According to r²SCAN+U, La2Mo2O7 [I41/a] has a largest site-resolved magnetic moment of 1.18 μB, a saturation magnetic polarisation J_s of 0.31 T and a min(E_non-FM) − E_FM of 17 meV per magnetic atom. At the r2SCAN level, Fe4GaSb3 [P6_3/mmc] (remark: the magnetic order is undecided) shows a largest site-resolved magnetic moment of 2.54 μB, a saturation magnetic polarisation J_s of 0.01 T, an absolute DOS spin polarization at E_F of 4 % and a min(E_non-FM) − E_FM of -63 meV per magnetic atom. According to r²SCAN+U, Sr2Cu(PO4)2 [C2/m] has a largest site-resolved magnetic moment of 0.72 μB, a saturation magnetic polarisation J_s of 0.00 T and a min(E_non-FM) − E_FM of -11 meV per magnetic atom. At the r2SCAN level, VCrH4 [P4/mmm] shows a largest site-resolved magnetic moment of 2.14 μB, a saturation magnetic polarisation J_s of 0.00 T and an absolute DOS spin polarization at E_F of 0.00 %. According to r2SCAN, SrCr3Si [P4/nmm] has a largest site-resolved magnetic moment of 2.99 μB and a saturation magnetic polarisation J_s of 0.00 T. At the r²SCAN+rVV10 level, Rb2CrS2 [Immm] shows a largest site-resolved magnetic moment of 3.35 μB, a saturation magnetic polarisation J_s of 0.00 T and a min(E_non-FM) − E_FM of -2 meV per magnetic atom. According to r²SCAN+U, KCoO2 [I-42d] has a largest site-resolved magnetic moment of 2.74 μB, a saturation magnetic polarisation J_s of 0.00 T and a min(E_non-FM) − E_FM of -275 meV per magnetic atom. According to r²SCAN+U, YNiCoO4 [I-4m2] has a largest site-resolved magnetic moment of 2.80 μB and a saturation magnetic polarisation J_s of 0.00 T. According to r2SCAN, UZrMo4 [R3m] has a largest site-resolved magnetic moment of 2.03 μB, a saturation magnetic polarisation J_s of 0.00 T, an absolute DOS spin polarization at E_F of 0.00 % and a min(E_non-FM) − E_FM of -6 meV per magnetic atom. At the HSE06+D3 level, RuNbO5 [P-1] shows a largest site-resolved magnetic moment of 1.35 μB, a saturation magnetic polarisation J_s of 0.00 T and a min(E_non-FM) − E_FM of -66 meV per magnetic atom. At the r²SCAN+D3 level, NbCo2 [I4/mmm] shows a largest site-resolved magnetic moment of 1.68 μB, a saturation magnetic polarisation J_s of 0.00 T, an absolute DOS spin polarization at E_F of 0.00 % and a min(E_non-FM) − E_FM of -7 meV per magnetic atom. According to r²SCAN+U, lanthanum nickel manganite [C2] has a largest site-resolved magnetic moment of 2.73 μB, a saturation magnetic polarisation J_s of 0.00 T and a min(E_non-FM) − E_FM of -26 meV per magnetic atom. Experiment gives La2NiMnO6 (double perovskite) an ordered moment of 3 μB (ceramic, for Mn, neutron diffraction). Experiment gives La2NiMnO6 (double perovskite, P21/c) a saturation moment per atom of 0.496 μB (ceramic, low temperature). At the r²SCAN+rVV10 level, SnVO3F [Pmn2_1] (remark: the magnetic order is undecided) shows a largest site-resolved magnetic moment of 1.48 μB and a saturation magnetic polarisation J_s of 0.34 T. According to r2SCAN, Co2Rh [Pnma] has a largest site-resolved magnetic moment of 2.08 μB, a saturation magnetic polarisation J_s of 1.53 T, an absolute DOS spin polarization at E_F of 71 % and a min(E_non-FM) − E_FM of 155 meV per magnetic atom. At the r2SCAN level, LuCoIn2 [Cmcm] shows a largest site-resolved magnetic moment of 1.36 μB, a saturation magnetic polarisation J_s of 0.00 T, an absolute DOS spin polarization at E_F of 0.00 % and a min(E_non-FM) − E_FM of -17 meV per magnetic atom. At the r²SCAN+U level, TiTaO3 [P-1] shows a largest site-resolved magnetic moment of 0.61 μB, a saturation magnetic polarisation J_s of 0.00 T and a min(E_non-FM) − E_FM of -33 meV per magnetic atom. At the r²SCAN+rVV10 level, Sn2VO3(BO3) [P1] shows a largest site-resolved magnetic moment of 1.33 μB, a saturation magnetic polarisation J_s of 0.00 T and a min(E_non-FM) − E_FM of -1 meV per magnetic atom. According to r²SCAN+rVV10, Ru2O5 [C2/c] has a largest site-resolved magnetic moment of 0.95 μB, a saturation magnetic polarisation J_s of 0.00 T, an absolute DOS spin polarization at E_F of 0.00 % and a min(E_non-FM) − E_FM of -100.2 meV per magnetic atom. According to r2SCAN, BaVC [P4/nmm] has a largest site-resolved magnetic moment of 0.33 μB, a saturation magnetic polarisation J_s of 0.00 T, an absolute DOS spin polarization at E_F of 0.00 % and a min(E_non-FM) − E_FM of -45 meV per magnetic atom. According to r²SCAN+U+rVV10, Sn2VO5 [P2_1/c] has a largest site-resolved magnetic moment of 1.43 μB and a min(E_non-FM) − E_FM of -24 meV per magnetic atom. At the r²SCAN+U level, Pd2VF7 [P4_2/mnm] shows a largest site-resolved magnetic moment of 1.46 μB, a saturation magnetic polarisation J_s of 0.00 T and a min(E_non-FM) − E_FM of -18 meV per magnetic atom. At the r²SCAN+rVV10 level, SmAlSF4 [Amm2] (remark: 4f moments left out; the magnetic order is undecided) shows a largest site-resolved magnetic moment of 0.15 μB, a saturation magnetic polarisation J_s of 0.00 T, an absolute DOS spin polarization at E_F of 23 % and a min(E_non-FM) − E_FM of 3 meV per magnetic atom. According to r2SCAN, Mg2HfMoCo4 [P4/mmm] has a largest site-resolved magnetic moment of 1.34 μB, a saturation magnetic polarisation J_s of 0.00 T, an absolute DOS spin polarization at E_F of 0.00 % and a min(E_non-FM) − E_FM of -76 meV per magnetic atom. At the r2SCAN level, hexagonal Mn3Sn [P63/mmc] shows a largest site-resolved magnetic moment of 3.90 μB, a saturation magnetic polarisation J_s of 0.00 T, an absolute DOS spin polarization at E_F of 0.00 % and a min(E_non-FM) − E_FM of -37 meV per magnetic atom. In the lab, it shows an ordered moment of 2.54 μB (single crystal, for Mn, single-crystal neutron diffraction at 300 K). At the r²SCAN+rVV10 level, YPtTiTe5 [C2/m] (remark: the magnetic order is undecided) shows a largest site-resolved magnetic moment of 0.32 μB, a saturation magnetic polarisation J_s of 0.00 T, an absolute DOS spin polarization at E_F of 0.00 % and a min(E_non-FM) − E_FM of 0.0 meV per magnetic atom. According to r2SCAN, Fe3Cu5 [C2/m] has a largest site-resolved magnetic moment of 2.84 μB and an absolute DOS spin polarization at E_F of 35 %. At the r2SCAN level, pyrochlore Mn2In2O7 shows a largest site-resolved magnetic moment of 2.55 μB, a saturation magnetic polarisation J_s of 0.61 T and a min(E_non-FM) − E_FM of 8.9 meV per magnetic atom. According to r²SCAN+U, titanium(III) oxide [Pbcn] has a largest site-resolved magnetic moment of 0.68 μB, a saturation magnetic polarisation J_s of 0.00 T and a min(E_non-FM) − E_FM of -19 meV per magnetic atom. At the r2SCAN level, FeGa2Ge [Cmcm] shows a largest site-resolved magnetic moment of 2.13 μB, a saturation magnetic polarisation J_s of 0.00 T, an absolute DOS spin polarization at E_F of 0.00 % and a min(E_non-FM) − E_FM of -136.7 meV per magnetic atom. At the r2SCAN level, Fe3Co [R-3m] shows a largest site-resolved magnetic moment of 2.80 μB, a saturation magnetic polarisation J_s of 2.49 T, an absolute DOS spin polarization at E_F of 20 % and a min(E_non-FM) − E_FM of 219 meV per magnetic atom. In experiments on Fe3Co (phase not stated), the saturation magnetisation is 2.504 T (298 K). According to r2SCAN, LuFeBC [Pm] has a largest site-resolved magnetic moment of 1.98 μB, a saturation magnetic polarisation J_s of 0.48 T, an absolute DOS spin polarization at E_F of 70 % and a min(E_non-FM) − E_FM of 7.2 meV per magnetic atom. At the r2SCAN level, ZrCo3Ge3 [Cmcm] shows a largest site-resolved magnetic moment of 1.21 μB, a saturation magnetic polarisation J_s of 0.34 T, an absolute DOS spin polarization at E_F of 38 % and a min(E_non-FM) − E_FM of 5 meV per magnetic atom.